First-principles data

In experiments on NiSi (Pnma), the density is 5.93 g/cm³.
Q: What does DFT (PBEsol) give for orthorhombic NiSi (nickel monosilicide) (Cmmm, No. 65)?
A: The calculated density is 6.517 g/cc, the mean nearest-neighbour distance is 2.426 Å, the a-axis lattice constant is 3.989 Å, the b is 4.011 Å, the unit-cell edge length c is 2.764 Å and the average of the 7 shortest interatomic distances from the Ni site is 2.430 Å.

Task: estimate the r2SCAN meta-GGA result for orthorhombic ordered W0.5Mo1.5N (Imm2, No. 44).
Answer: calculated density 11.39 g/cc and mean nearest-neighbour distance 2.115 Å

Measurements on In2Si2O7 (C2/m) find a density of 5112 kg/m³ and a = 6.626, b = 8.604, c = 4.707 Å (single crystal, 300 K, single-crystal X-ray diffraction, on the paper's own axes).
Task: estimate the DFT (PBE) result for thortveitite-type indium disilicate.
Answer: calculated density 4.843 g/cc, mean nearest-neighbour distance 1.732 Å, a-axis lattice constant 6.720 Å, b 8.746 Å, unit-cell edge length c 4.763 Å and lattice angle β of the conventional cell 103.0 °

Q: What does DFT (PBEsol) give for monoclinic ordered In0.25Ga0.25Al0.5P (Cm, No. 8)?
A: The calculated density is 3.499 g/cc, the mean nearest-neighbour distance is 2.378 Å, the a-axis lattice constant is 12.90 Å, the b is 7.838 Å, the unit-cell edge length c is 9.375 Å and the lattice angle β of the conventional cell is 133.5 °.